FeCo₃ (space group Pm-3m) was studied in HISS, where its magnetic moment equals 2.24 μB per atom.

Within r²SCAN, Ba3SrPo4 (space group Pm-3m) is found to have a bulk modulus of 28 GPa.

BaMnGa2Ge (space group P2/m) was studied in r²SCAN, where its density of states within about 0.4 eV of the Fermi level equals 0.364 states/eV per atom.

YAu (space group P2₁/m) was studied in r²SCAN, where its volume equals 23.8 Å³ per atom. As measured, YAu (Pm-3m) has a volume of 22.54 Å³/atom (diffraction).

A Ga(Si) center (site 1 of 2) in CaLaAgSi₃ (space group Fmmm) (1 in every 12 substituted) was studied in PET-OMat-S (machine-learned potential), where its substitution energy equals 0.04 eV.

Within r²SCAN, a neutral V(Ti) center in Ti₂Cr₂C₃N (space group R-3m) (32-site supercell, all Δμ = 0 relative to the elemental phases) (remark: doubtful: the cells may be in different spin or electronic states, so their differences needn't come from the stated change) is found to have a formation energy of 2.93 eV.

ordered Mg₀.₂₅Hg₀.₂₅Zn₀.₅Se₀.₂₅S₀.₇₅ (space group Cm) was studied in r²SCAN, where its formation energy equals -0.92 eV per atom.

Within GGA-PBEsol, a slab cut parallel to the (11-20) plane of BaAlSnH (film thickness ~11 Å, plane indexed on the ordered lattice, F replacing the outermost H atoms) is found to have a height between the outermost atoms of 11.29 Å and a distance from a replaced site to the nearest atom of the rest of the film of 1.751 Å.

Within GGA-PBEsol, a neutral Cd(Zn) center (site 1 of 3) in Cd₂HgZn₃S₆ (space group Pm) (24-site supercell, all Δμ = 0 relative to the elemental phases) is found to have a formation energy of 0.45 eV.

Within r²SCAN, an Ag(Sr) center in SrGa₂Te₄ (space group Cccm) (1 in every 4 substituted) is found to have a lattice constant a of 6.811 Å, a lattice constant b of 11.66 Å, a lattice constant c of 11.69 Å, a mean distance from the doped site to its 8 nearest neighbours of 3.653 Å and a change in volume per atom of -1.805 %.

An ultrathin sheet of silicon phosphide (space group R3m) (layer count 2) was studied in DFT-LDA, where its hole mass (harmonic mean over directions) equals 3.631 m_e.

A neutral Seᵢ center in ordered Hg₀.₅Zn₀.₅Se₀.₇₅Te₀.₂₅ (space group P-4m2) (supercell of 32 atoms) was studied in r²SCAN (remark: doubtful: the cell, or its vacuum, may be too small for this result), where its theoretical gap between filled and empty levels equals 0.000 eV.

Within DFT-LDA, Co₃Ni₃Cu (space group P6₃/m) (remark: doubtful: it includes the strain energy of another functional's geometry) is found to have a formation energy of 0.09 eV per atom.

ordered HgS₀.₂₅Se₀.₇₅ (space group Amm2) was studied in MACE-MPA-0 (machine-learned potential), where its formation energy equals -0.19 eV per atom.

Within GGA-PBEsol, a neutral V(Ta) center (site 1 of 3) in Zr₃Ta₅C₈ (space group C2/m) (supercell of 48 atoms) is found to have a density of states within about 0.4 eV of the Fermi level of 0.268 states/eV per atom.

A slab cut parallel to the (100) plane of Na₃H₂I (roughly 9 angstroms thick, using the ordered phase's crystallographic axes) was studied in MS1, where its ionization energy equals 5.02 eV.

A neutral Si vacancy in a sheet of YSiTe3 (40-atom cell) was studied in GGA-PBEsol, where its work function equals 5.61 eV.

Within GGA-PBEsol, a slab cut parallel to the (0001) plane of CaY₃ (~11 Å thick ({0001} of the parent hexagonal lattice), outermost Ca replaced by Mg) is found to have a work function of 3.26 eV.

An Au(Ag) center (next to 3 In and 6 Sr) in SrAgIn (space group P31m) (1 in every 9 substituted) was studied in r²SCAN, where its substitution energy equals -0.98 eV.

Within MACE-MPA-0 (machine-learned potential), a Se(Cl) center (site 2 of 2) in rubidium chloride (space group R3m) (1 in every 14 substituted) is found to have a substitution energy of 3.10 eV.

The (1 0 0) surface of NiSbAs (space group Pmn2₁) (9.3-Å-thick slab) was studied in DFT-LDA, where its surface energy equals 1.24 J/m².

Within GGA-PBEsol, a neutral Nᵢ center in Mg₂AuAg (space group P4/mmm) (32-site supercell, all Δμ = 0 relative to the elemental phases) is found to have a formation energy of 0.75 eV.

Within GGA-PBEsol, a Be(B) center (6-fold site) in α-rhombohedral boron (2.08% Be doping) (remark: doubtful: the moment doesn't fit the electron count, so bands are partly filled on this k-mesh) is found to have a net spin moment of the cell of 0.852 μB and a largest spin moment on one atom of 0.088 μB.

A neutral Hᵢ center in HfRuPdGa (space group I-4m2) (32-site supercell, all Δμ = 0 relative to the elemental phases) was studied in GGA-PBEsol, where its formation energy equals 0.24 eV.

Within GGA-PBEsol, the (1 0 0) surface of barium zinc oxysulfide (space group Pca2₁) (12.5-Å-thick slab) is found to have a surface energy of 0.41 J/m².

Within r²SCAN+D4, a Cs(Ba) center in Ba₄O₃ (space group P-43m) (1 in every 16 substituted) (remark: doubtful: the moment doesn't fit the electron count, so bands are partly filled on this k-mesh) is found to have a net spin moment of the cell of 0.852 μB and a largest spin moment on one atom of 0.026 μB.

Within rev-vdW-DF2, Os₃O₆Br₅Cl (space group Fmm2) (remark: doubtful: it relaxed to a cell whose proportions differ from the given one's by over 8%) is found to have a theoretical band gap of 0.00 eV.

A Sc(Sr) center in SrCu₂B₂O₆ (space group I4/mcm) (1 in every 4 substituted) was studied in GGA-PBEsol (remark: not the ground state), where its net spin moment of the cell equals 7 μB and its largest spin moment on one atom equals 0.588 μB.

Within WC, Cd3CoO4 (space group Pm-3m) (remark: not the ground state; doubtful: it includes the strain energy of another functional's geometry) is found to have an energy of mixing from CdO and CoO in the Fm-3m structure of 123.0 meV/atom.

The (11-20) surface of V₃PO₇ (space group R3m) (4.0-Å-thick slab) was studied in HSE, where its theoretical band gap equals 1.59 eV.

ordered GaAs₀.₂₅Sb₀.₇₅ (space group Cm) was studied in r²SCAN, where its theoretical widest gap near the Fermi level equals 0.355 eV and its theoretical gap between filled and empty levels equals 0.355 eV. Measurements on GaAs0.25Sb0.75 (alloy, F-43m) find a band gap of 0.68 eV (polycrystal, 300 K, optical).

K3P (space group P63/mmc) was studied in SevenNet-0 (machine-learned potential), where its volume equals 35.7 Å³ per atom.